{"compound": "hexagonal AgBa2CuSb2", "space_group": "P-6m2", "system": "uniaxial strain ∥ [11-20]: +1%", "method": "r²SCAN", "remark": "doubtful: the gap is so narrow that the bands may be crossed or inverted", "calculated smallest direct gap [eV]": 0.591}
{"compound": "triclinic C5H5N3Te", "space_group": "P-1", "method": "DD-r²SCANH", "calculated smallest direct gap [eV]": 2.932}
{"compound": "monoclinic BiGe2Sb3Te8", "space_group": "Pm", "method": "LDA", "calculated smallest direct gap [eV]": 0.309}
{"compound": "cubic Na2O (sodium oxide)", "space_group": "Fd-3m", "method": "r²SCAN", "calculated smallest direct gap [eV]": 1.515}
{"compound": "rhombohedral AsB3N2", "space_group": "R32", "system": "ε_biax = -2.25% in the (0001) plane", "method": "r²SCAN+rVV10", "calculated smallest direct gap [eV]": 1.836}
{"compound": "orthorhombic Cl2HNa", "space_group": "Pnnm", "system": "uniaxial strain ∥ [010]: +1.5%", "method": "GW (G₀W₀@PBEsol)", "calculated smallest direct gap [eV]": 8.264}
{"compound": "C3H5NS2", "space_group": "P-1", "system": "at 4.5 GPa", "method": "PBE0", "calculated smallest direct gap [eV]": 4.213}
{"compound": "In7GaSe4S4", "space_group": "P3m1", "system": "at 2 GPa", "method": "HSE06+D3", "calculated smallest direct gap [eV]": 1.412}
{"compound": "Hf4ZrS9Se", "space_group": "P3m1", "method": "HSE03", "calculated smallest direct gap [eV]": 1.671}
{"compound": "LaPO4", "space_group": "I41/a", "method": "vdW-DF-cx", "calculated smallest direct gap [eV]": 4.451, "measured": "LaPO4 (P21/c): optical gap = 8.0 eV (host exciton creation energy near 10 K)"}
{"compound": "monoclinic Ag4Fe2SSe7Sn2", "space_group": "Pm", "method": "HSE12s", "calculated smallest direct gap [eV]": 1.230, "largest spin moment on one atom [μB]": 3.617}
{"compound": "trigonal InSbSe2Te", "space_group": "P3m1", "method": "HSE12", "calculated smallest direct gap [eV]": 0.997}
{"compound": "trigonal ordered In0.25Ga0.75P", "space_group": "P3m1", "system": "biaxially strained by -3% in the (10-10) plane, cell otherwise fixed", "method": "HSE06", "calculated smallest direct gap [eV]": 1.611}
{"compound": "tetragonal BeTe4Zn3", "space_group": "P-4m2", "method": "HSE06", "calculated smallest direct gap [eV]": 2.623}
{"compound": "C20H14N2", "space_group": "P-1", "method": "DD-RSH-CAM", "calculated smallest direct gap [eV]": 4.049}
{"compound": "Ga6Al2Se5S3", "space_group": "P3m1", "system": "at 2 GPa", "method": "evGW0@r²SCAN", "calculated smallest direct gap [eV]": 2.812}
{"compound": "hexagonal ordered Cs2.5K0.5Sb", "space_group": "P-6m2", "system": "with the lattice vectors of Cs5KBi2", "method": "HSE06", "calculated smallest direct gap [eV]": 0.750}
{"compound": "tetragonal C4Cu2KRb", "space_group": "P-4m2", "system": "under 4 GPa", "method": "HSE06", "calculated smallest direct gap [eV]": 2.874, "hole mass (harmonic mean over directions) [m_e]": 3.506}
{"compound": "monoclinic C38H22", "space_group": "P21/c", "method": "GW (G₀W₀@PBEsol)", "calculated smallest direct gap [eV]": 2.709}
{"compound": "orthorhombic PbSSeSn", "space_group": "Pmmn", "method": "MS0", "remark": "doubtful: the gap is so narrow that the bands may be crossed or inverted", "calculated smallest direct gap [eV]": 0.094}
{"compound": "triclinic CH7Ga3O", "space_group": "P-1", "system": "biaxially strained by -3.6% in the (010) plane, cell otherwise fixed", "method": "rVV10", "calculated smallest direct gap [eV]": 2.571}
{"compound": "trigonal CdH6Sr2", "space_group": "P-3m1", "system": "with the lattice vectors of Sr2MgH6", "method": "M06-SX", "calculated smallest direct gap [eV]": 3.018, "hole mass (harmonic mean over directions) [m_e]": 0.407}
{"compound": "monoclinic SrAl2O4 (strontium aluminate)", "space_group": "P21/m", "method": "HSE06", "calculated smallest direct gap [eV]": 6.450, "measured": "SrAl2O4 (P21): band gap = 6.5 eV"}
{"compound": "monoclinic Cs2U2O7 (cesium diuranate)", "space_group": "C2/m", "system": "ε_biax = +0.75% in the (001) plane", "method": "HSE06", "calculated smallest direct gap [eV]": 3.546}